{"compound": "Ge2SbScSe5", "system": "2D sheet, -2% biaxial strain in its plane", "method": "WC", "remark": "doubtful", "ionization energy [eV]": 4.68}
{"compound": "tetragonal NdMn2Si2", "space_group": "I4/mmm", "measured": "ordered moment 2.83 μB (for Nd, 1.6 K, neutron diffraction)", "method": "PBEsol+U", "density of states within about 0.2 eV of the Fermi level [states/eV per atom]": 0.582, "spin polarisation near the Fermi level [%]": -6.52, "largest spin moment on one atom [μB]": 2.950}
{"compound": "ordered Mo0.5W0.5Te2", "system": "2D sheet", "method": "WC", "ionization energy [eV]": 4.85}
{"compound": "hexagonal LaGa2", "space_group": "P6/mmm", "system": "+1% biaxial strain in the (0001) plane, other dimensions held", "method": "r2SCAN meta-GGA", "density of states within about 0.2 eV of the Fermi level [states/eV per atom]": 0.455, "mean Fermi velocity [10⁵ m/s]": 5.217, "energy relative to the unstrained cell [meV/atom]": 2.997, "mean in-plane stress, positive in tension [GPa]": 1.929}
{"compound": "trigonal W2V2Se3Te5", "space_group": "P3m1", "system": "on the lattice of W2Mo2Se3Te5", "method": "BLYP", "density of states within about 0.4 eV of the Fermi level [states/eV per atom]": 0.340, "spin polarisation near the Fermi level [%]": -20.19, "largest spin moment on one atom [μB]": 1.014}
{"compound": "orthorhombic Sr3Al2Sn2", "space_group": "Immm", "system": "+1.5% biaxial strain in the (001) plane", "method": "MACE-MPA-0 (machine-learned potential)", "energy relative to the unstrained cell [meV/atom]": 3.215, "mean in-plane stress, positive in tension [GPa]": 1.053}
{"compound": "trigonal ordered MgS0.5Te0.5", "space_group": "P3m1", "method": "GW (G0W0@LDA)", "calculated band gap [eV]": 2.60}
{"compound": "tetragonal PdNi9Al2", "space_group": "P4/mmm", "system": "-2% biaxial strain in the (001) plane", "method": "GGA-PBE", "strain normal to the (001) plane [%]": 2.473}
{"compound": "rhombohedral LaScCr2O6", "space_group": "R3", "system": "at 5 GPa", "method": "GGA-PBE", "lattice constant a [Å]": 5.353, "lattice constant c [Å]": 13.39, "density [g/cm³]": 5.755, "mean distance to the nearest neighbour [Å]": 2.014, "mean distance from the Sc site to its 6 nearest neighbours [Å]": 2.161}
{"compound": "tetragonal CaPbTi2O6", "space_group": "P4mm", "method": "HSE06 hybrid DFT", "calculated band gap [eV]": 2.75}
{"compound": "tetragonal Sr3Ti2PbO9", "space_group": "P4/mmm", "method": "MACE-MPA-0 (machine-learned potential)", "lowest optical phonon at the zone centre (negative if imaginary) [cm⁻¹]": -216.5}
{"compound": "orthorhombic Si9C", "space_group": "Imm2", "system": "+4.5% shear strain between [001] and [010]", "method": "GGA-PBEsol", "density of states within about 0.2 eV of the Fermi level [states/eV per atom]": 0.045, "energy relative to the unstrained cell [meV/atom]": 9.339, "shear stress [GPa]": 3.752}
{"compound": "hexagonal InGaSSe", "space_group": "P-6m2", "system": "at 4 GPa", "method": "r2SCAN0", "calculated smallest direct gap [eV]": 2.650}
{"compound": "TiSnSSe3", "system": "sheet, +1% uniaxial strain along a shortest lattice vector", "method": "PET-OMAD-S (machine-learned potential)", "remark": "without LO-TO splitting", "highest zone-center phonon [cm⁻¹]": 317}
{"compound": "tetragonal Fe6PbO8", "space_group": "I4/mmm", "method": "PBE+U", "magnetic moment [μB per atom]": 0.00}
{"compound": "LiPd", "space_group": "R-3m", "method": "GGA-PBEsol", "density of states within about 0.2 eV of the Fermi level [states/eV per atom]": 0.340, "mean Fermi velocity [10⁵ m/s]": 7.320, "shear modulus (Hill average) [GPa]": 37.58, "Young's modulus (Hill average) [GPa]": 99.27, "energy relative to the P-6m2 structure [meV/atom]": 2.17, "Poisson's ratio (Hill average)": 0.321}
{"compound": "orthorhombic CuVOSe", "space_group": "Pmm2", "method": "PBE+U", "density of states within about 0.2 eV of the Fermi level [states/eV per atom]": 0.040, "spin polarisation near the Fermi level [%]": 92.97, "largest spin moment on one atom [μB]": 1.918}
{"compound": "tetragonal NbMoRu2", "space_group": "P4/mmm", "method": "GGA-PBEsol", "remark": "without LO-TO splitting", "highest zone-center phonon [cm⁻¹]": 210}
{"compound": "hexagonal MnTe", "space_group": "P63/mmc", "measured": "a = 4.116, c = 6.661 Å (polycrystal, 4 K, neutron powder diffraction); MnTe (hexagonal, P63/mmc): density 6 g/cm³ (298 K)", "method": "GGA-PBEsol", "remark": "not the ground state", "lattice constant a [Å]": 4.118, "density [g/cm³]": 7.271}
{"compound": "monoclinic Cd2SO4", "space_group": "P2/c", "method": "HSE06@PBE", "calculated band gap [eV]": 2.54}
{"compound": "tetragonal TaCrC2", "space_group": "P4/mmm", "method": "r2SCAN meta-GGA", "bulk modulus [GPa]": 288}
{"compound": "orthorhombic MnSeO4", "space_group": "Pnma", "method": "rev-vdW-DF2", "remark": "not the ground state", "formation energy [eV per atom]": -1.01}
{"compound": "tetragonal CdZn2S3", "space_group": "I-4m2", "system": "-1% biaxial strain in the (001) plane", "method": "GGA-PBE", "energy relative to the unstrained cell [meV/atom]": 1.036, "mean in-plane stress, positive in tension [GPa]": -0.743}
{"compound": "monoclinic ScGa2In3N6", "space_group": "Cm", "method": "HSEsol", "calculated smallest direct gap [eV]": 1.867}